DFT results

When Ho2O3 (space group P-3m1) is calculated with HSE (remark: not the ground state), the computed bandgap is 5.6 eV. Measurements on Ho2O3 (Ia-3) find a band gap of 5.3 eV. We ran HSE on MgCd2ZnS3Te (space group Pm) and found that its computed bandgap is 2.2 eV. We ran LDA on Na5InS4 (space group #11) and found that its computed bandgap is 1.9 eV. We ran GGA-PBEsol on the (001) facet of ZrSnO4 (space group #15) (thickness t = 5.7 Å) and found that its computed bandgap is 1.7 eV. When the (101) surface of ZrW4Mo5 (space group P4/mmm) (12.4 Å film) is calculated with HSE, the computed bandgap is 0.0 eV. We ran LDA on the (10-10) facet of Y2RuIn3 (space group #194) (thickness t = 15.0 Å) and found that its computed bandgap is 0.0 eV. When ZnSiO3 (space group Pnma) is calculated with r²SCAN, the computed bandgap is 4.6 eV. When the (110) facet of Hf2Au3 (space group #139) (thickness t = 4.9 Å) is calculated with HSE, the computed bandgap is 0.0 eV. When CaBiSbO6 (space group #149) is calculated with DD-RSH-CAM, the computed bandgap is 4.8 eV. When Ag2SiS3 (space group #36) is calculated with r²SCAN, the computed bandgap is 1.7 eV. We ran r2SCAN+SOC on HfNb2Ge (space group #63) and found that its computed bandgap is 0.0 eV. When the (0001) facet of MgCu2Zn4 (space group #166) (thickness t = 12.4 Å) is calculated with r2SCAN+rVV10, the computed bandgap is 0.0 eV. When the (110) facet of Ti2MoSb (space group #123) (thickness t = 7.2 Å) is calculated with HSE, the computed bandgap is 0.0 eV. We ran HSE12s on the (010) facet of MgHg2SSe2 (space group #36) (thickness t = 10.9 Å) and found that its computed bandgap is 1.9 eV. We ran HSEsol on the (11-20) facet of Mg2Zn3STe4 (space group #160) (thickness t = 4.3 Å) and found that its computed bandgap is 3.4 eV. When the (110) facet of Ra2PbTeO6 (space group #225) (thickness t = 6.2 Å) is calculated with HISS, the computed bandgap is 4.3 eV. When the (10-10) facet of scandium monoxide (space group #166) (thickness t = 9.5 Å) is calculated with r2SCAN+D3(BJ), the computed bandgap is 0.0 eV. When the (010) facet of Cd4HgS4Se (space group #8) (thickness t = 8.3 Å) is calculated with r²SCAN, the computed bandgap is 1.8 eV. When the (100) facet of Sr2TiO3F2 (space group #129) (thickness t = 3.8 Å) is calculated with HSE, the computed bandgap is 5.5 eV. In experiments on bulk Sr2TiO3F2 (P4/nmm), the band gap is 3.36 eV (powder, 295 K, diffuse reflectance). When the (111) facet of PuRh3 (space group #221) (thickness t = 4.5 Å) is calculated with LDA, the computed bandgap is 0.0 eV. In experiments on bulk PuRh3 (AuCu3 type, Pm-3m), the band gap is 0 eV (metallic, no gap). When Ruddlesden-Popper strontium orthotitanate (space group #139) is calculated with SCAN, the computed bandgap is 2.5 eV. As measured, it has a band gap of 3.5 eV (powder, UV-Vis against BaSO4). We ran PBEsol+DMFT on the (10-10) facet of Ni6Zn2Ge (space group #189) (thickness t = 11.7 Å) and found that its computed bandgap is 0.0 eV. We ran HSE on the (100) facet of ZrNi2Cu (space group #139) (thickness t = 3.8 Å) and found that its computed bandgap is 0.0 eV. We ran r²SCAN on the (10-10) surface of La3AuAl3Si2 (space group P-62m) (18.7 Å film) and found that its computed bandgap is 0.0 eV. We ran r²SCAN on the (11-20) facet of Ti3VAl2N2 (space group #156) (thickness t = 7.3 Å) and found that its computed bandgap is 0.0 eV. We ran HSE on CuNiO2 (space group I4122) and found that its computed bandgap is 0.0 eV. When CuNiO2 (phase not stated) is measured, the band gap is 2.4 eV (sol-gel film on p-Si). When La2Ni2O5 (space group #84) is calculated with HSE, the computed bandgap is 3.3 eV. When the (100) facet of K2NiF4-type dicalcium silicate (thickness t = 8.9 Å) is calculated with GGA-PBEsol, the computed bandgap is 2.6 eV. When the (010) facet of WIrRh (space group #11) (thickness t = 4.3 Å) is calculated with HISS, the computed bandgap is 0.0 eV. We ran GGA-PBEsol on the (11-20) facet of Au2In2SnBi (space group #160) (thickness t = 9.3 Å) and found that its computed bandgap is 0.0 eV. We ran r2SCAN+SOC on the (11-20) facet of HfTe (space group #187) (thickness t = 7.4 Å) (remark: doubtful: the gap is so narrow that the bands may be crossed or inverted) and found that its computed bandgap is 0.1 eV. We ran HSE on HfZr2TiS8 (space group C222) and found that its computed bandgap is 0.9 eV.